Simulation summary

With rev-vdW-DF2, we obtain for Mg(OH)2·H2O (C2, #5) a volume of 8 Å^3/atom.
Calculations on ZnFeV4B4 (P4/m, #83) with DFT-r2SCAN yield a volume of 10 Å^3/atom.
Calculations on cubic perovskite ZnCsF3 with DFT-r2SCAN yield a volume of 15 Å^3/atom.
With r2SCAN+rVV10, we obtain for Nb2CS MAX phase (P63/mmc, #194) a volume of 14 Å^3/atom.
Calculations on Sr2CrNbO6 (Fm-3m) with DFT-PBE yield a volume of 12 Å^3/atom.
Calculations on TaLu3O4N2 (P21, #4) with DFT-HSE06 yield a volume of 13 Å^3/atom.
Experiment gives V2P3O12 (P21/c) a volume of 12.20 Å³/atom (diffraction). With r2SCAN+U, we obtain for V2P3O12 (C2, #5) a volume of 13 Å^3/atom.
In the lab, P3N5 (Imm2) shows a volume of 9.25 Å³/atom (diffraction). With DFT-r2SCAN, we obtain for gamma-P3N5 (Imm2) a volume of 9 Å^3/atom.
With r2SCAN+D3, we obtain for ZrNI (P21/c) a volume of 24 Å^3/atom.
With DFT-r2SCAN, we obtain for MoTaSrBaO6 (P4/nmm, #129) a volume of 13 Å^3/atom.
Experimentally, B2O3 (P3121) has a volume of 9.05 Å³/atom (diffraction). Calculations on B2O3 (I213, #199) (spin polarization neglected) with DFT-PBE yield a volume of 16 Å^3/atom.
With r2SCAN+rVV10, we obtain for Gd3NaAs2S2 (R-3m, #166) a volume of 24 Å^3/atom.